Calculations on orthorhombic NaCuHfSe3 (Pnma, orthorhombic) with hybrid DFT (HSE06) yield a calculated minimum direct energy gap of 1.06 eV and a calculated band gap in the presence of spin-orbit coupling of 1.01 eV. Experiment gives NaCuHfSe3 (P21/m) a band gap of 1.3 eV (powder, diffuse reflectance). Calculations on monoclinic CsSrPO4 (P21/m, monoclinic) with hybrid DFT (HSE06) yield a calculated minimum direct energy gap of 6.52 eV.